Q: What does WC give for PbGa₂H₂ in No. 164?
A: The theoretical band gap is 0.00 eV.

Q: What does HSE06@PBE give for Pt₄S₅Se₃ in No. 8?
A: The theoretical band gap is 1.43 eV.

Task: estimate the HSE06@PBE result for zinc-blende SiGe.
Answer: theoretical band gap 1.09 eV
As measured, Si0.5Ge0.5 (alloy, amorphous) has an optical gap of 1.45 eV (film, hydrogenated a-Si,Ge:H, about 50 at.% Ge, glow discharge, Tauc plot).

Q: What does rVV10 give for Hg2SSe in Amm2?
A: The theoretical band gap is 0.00 eV.

Task: estimate the LDA+SOC result for rock-salt scandium antimonide.
Answer: theoretical band gap 0.00 eV

Task: estimate the PBE+D2 result for SbGaN₂ in No. 156.
Answer: theoretical band gap 0.22 eV

Task: estimate the PBE0 result for 2H-tungsten telluride in No. 194.
Answer: theoretical band gap 1.87 eV
In the lab, WTe2 (1T' monolayer, Pmn21) shows a band gap of 0.06 eV (monolayer, film, ARPES).

Task: estimate the HSE06@PBE result for K4PtPdC4 in P-3m1.
Answer: theoretical band gap 2.09 eV

Task: estimate the HSE06@PBE result for In₄Al₂P₃As₃ in No. 25.
Answer: theoretical band gap 1.38 eV

Q: What does HSE06@PBE give for ZrSi₃O₈ in No. 5 (shear strain of +1.5% between the [010] and [100] directions)?
A: The theoretical band gap is 6.93 eV.

Task: estimate the PBEsol result for CaCu5-type SrCu₅ ((0001) plane strained biaxially by -3%).
Answer: theoretical band gap 0.00 eV

Task: estimate the HSE03 result for Zn₃InScO₆ in No. 160 (at the lattice parameters of Zn₃InAlO₆).
Answer: theoretical band gap 3.05 eV